tetragonal NiFe4Te4 (I4/m, No. 87) by r2SCAN => ρ 7.34 g/cc, E_hull (compound itself excluded from the hull) 44 meV atom⁻¹, cohesive energy per atom 3.70 eV per atom, total DOS at the Fermi energy 0.43 per eV per atom
triclinic Y15Ga3TeS11 (P1, No. 1) by r2SCAN => ρ 4.93 g/cc, E_hull (compound itself excluded from the hull) 20 meV atom⁻¹, cohesive energy per atom 5.44 eV per atom, total DOS at the Fermi energy 0.30 per eV per atom
MgCd8TeS8 (P-31m) by r2SCAN => net magnetic moment μ 0.00 μB/atom
cubic LiIrAl2 (111) surface (Fm-3m, No. 225) by RPBE (remark: on (111), next to Al, Ir and Li) => dissociative chemisorption energy of H2 with fragments on neighbouring sites at the RPBE level -0.37 eV
AgCr2As2S4 (P3m1) by r2SCAN => E_f -0.59 eV per atom
orthorhombic CaPdInPb (Cmc2_1, No. 36) by r2SCAN => ρ 8.14 g/cc, E_hull (compound itself excluded from the hull) 7 meV atom⁻¹, cohesive energy per atom 3.48 eV per atom, total DOS at the Fermi energy 0.31 per eV per atom
tetragonal SrPrAlO4 (I4mm, No. 107) by r2SCAN => modulus of rigidity 98 GPa, modulus of elasticity in tension 244 GPa
triclinic Ni8Nb15WO48 (P1, No. 1) by r2SCAN+U (remark: the magnetic order is undecided) => net magnetic moment μ 0.04 μB/atom
tetragonal YBi12Cu6O14Se6 (P4mm, No. 99) by r2SCAN+rVV10 => E_f -1.09 eV per atom
trigonal Cu2SiS3 (P3_1, No. 144) by HSE06 => calculated smallest direct gap 2.25 eV; vs expt.: Cu2SiS3 (Cc): band gap 2.56 eV (powder)
Pd3Pb3Bi4 (R-3), (3-1-21) surface by r2SCAN+rVV10 (remark: perhaps lowered by a distortion) => surface energy σ 0.59 J/m2
orthorhombic Mg5Ga6O14 (Cmc2_1, No. 36) by r2SCAN => volume 12.3 Å³ per atom
cubic ordered TaNiIn0.75Ga0.25 (P-43m, No. 215) by PBEsol => ρ 11.34 g/cc, E_hull (compound itself excluded from the hull) 136 meV atom⁻¹
monoclinic As2Te3 (P2_1/c, No. 14) by HSE06 => calculated smallest direct gap 1.29 eV, calculated fundamental gap including spin–orbit effects 1.07 eV; vs expt.: band gap 1.0 eV
cubic CaNiGe3 (110) surface (Pm-3n, No. 223), no spin by r2SCAN => surface energy σ 0.68 J/m2
rock-salt TaC (Fm-3m, No. 225), face: (1 1 1) by PBEsol => average surface energy of the equilibrium crystal shape 1.84 J/m2, proportion of the equilibrium particle surface occupied by the dominant facet type 100 %, equilibrium crystal shape (ECS) flatness 1, elongation ratio of the Wulff shape 1, particle sphericity from the Wulff construction 0.81, E_f of a 5 nm nanoparticle -0.489 eV per atom; vs expt.: TaC (phase not stated): mean surface energy 1.29 J/m² (1373 K)